First-principles data

Experiment gives SrHfO3 (cubic perovskite, Pm-3m) a band gap of 6.1 eV. At the LDA level, tetragonal SrHfO3 [I4/mcm] shows a calculated bandgap energy of 4.12 eV.
At the CHGNet 0.3.0+D3(BJ) (machine-learned potential) level, a nanosheet of W2S3Se (+0.5% in-plane uniaxial strain perpendicular to the shortest lattice vector) shows a strain energy of 0.186 meV/atom and a 2D uniaxial stress σ (positive in tension) of 0.414 N/m.
Experimentally, InN (P63mc) has a volume of 15.39 Å³/atom (diffraction). At the LDA level, wurtzite InN [P63mc] shows a V/N of 15.0 Å³ per atom.
At the PBEsol level, Hf2NbO6 [P-3m1, No. 164] (-1.2% [0001] uniaxial strain) (remark: doubtful: the average over energy may be far from the value at the Fermi level itself, and can even change the other way) shows a DOS within ~0.2 eV of EF of 0.715 states/eV per atom.
According to PBEsol, MoNbTi2O8 [C2/m, No. 12] has a DOS within ~0.4 eV of EF of 0.439 states/eV per atom, a degree of spin polarisation around EF of 21.40 % and a maximum local spin moment of 1.106 Bohr magnetons.
At the PBEsol level, InGaP2 [P3m1] (+1% uniaxial strain along [11-20]) shows a mean lateral strain ε_lat of -0.249 %.
According to PET-OMAD-S (machine-learned potential), Sc3Al2N5 [C2/m, No. 12] (remark: without LO-TO splitting) has a highest Γ-point phonon frequency of 725 cm-1.
According to PBEsol, CoCuGaSb [Pmc2_1, No. 26] has a calculated bandgap energy of 0.00 eV.
At the r²SCAN level, BeTeO4 [I-4, No. 82] shows a cell parameter a of 4.911 angstrom, a c of 7.373 angstrom, a mass per unit volume of 3.747 g cm⁻³, a mean nearest-neighbour (NN) spacing of 1.655 angstrom, a d_min(Te–first shell) of 1.816 angstrom and a first-shell Te bond distance (max.) of 1.816 angstrom.
At the PBE+D3(BJ) level, Nb2Mo2Se5Te3 [Pm, No. 6] shows a V/N of 22.1 Å³ per atom.
At the PBEsol level, Hf2Mo2CN3 [P-6m2, No. 187] (+1.5% [11-20] uniaxial strain) shows a mean lateral strain ε_lat of -0.337 %.
According to PBE0, Ge3Si [P-6m2] (-2% uniaxial strain along [0001]) has a calculated bandgap energy of 1.22 eV.